Simulation summary

Mo₂W₃Nb₂ (C2/m), (100) surface, 4.9 Å thick film by LDA -> mean nearest-neighbor separation 2.610 Å, film thickness (nucleus to nucleus) 3.976 Å, minimum interatomic distance 2.586 Å
In₅AlTe₃Se₃, atomically thin sheet by PBEsol (remark: doubtful) -> IP 5.44 eV
NbZrN₂ (P6̄m2), (112̄0) surface, 9.2 Å thick film by LDA -> DOS within ~0.2 eV of EF 0.579 states/eV per atom
NiCo₂Pt₄Fe (P4̄m2) by WC (remark: doubtful: it includes the strain energy of another functional's geometry) -> mixing energy relative to FePt₄Ni₃ and FePt₄Co₃ in the P4̄m2 structure -1.665 meV per atom
Ba3P4 (Cc), neutral H interstitial, 28-atom cell, P-rich by r2SCAN -> formation energy E_f 0.75 eV
ordered Si₀.₅Ge₀.₅C (P4̄m2) by PBEsol -> average volume per atom 11.1 Å^3/atom
ordered AlP₀.₅As₀.₅ (Cm), neutral point defect Va(P) (site 1 of 3), vs. pure elements, 36 atoms/cell by WC (remark: doubtful: it includes the strain energy of another functional's geometry) -> formation energy E_f 4.04 eV
Mo₂WS₆ (Cm) by PBE+D3(BJ) -> calculated largest spacing between adjacent energy levels near the Fermi level 0.836 eV, calculated highest occupied to lowest unoccupied eigenvalue gap 0.836 eV
ZnSiN2 (R3m) by HSE06@PBE -> calculated E_gap 2.22 eV
CaCu5-type LaCo5 (P6/mmm) by PBEsol -> average volume per atom 13.8 Å^3/atom [lab value: volume 14.96 Å³/atom (diffraction)]
ThSc3As4 (Pm-3m), neutral Th vacancy, 32-atom cell, from the pure elements by r2SCAN -> formation energy E_f 4.13 eV
Co₃Mn₃S₂O₄ (C2/m) by r2SCAN (remark: doubtful: it includes the strain energy of another functional's geometry) -> E_form -0.81 eV per atom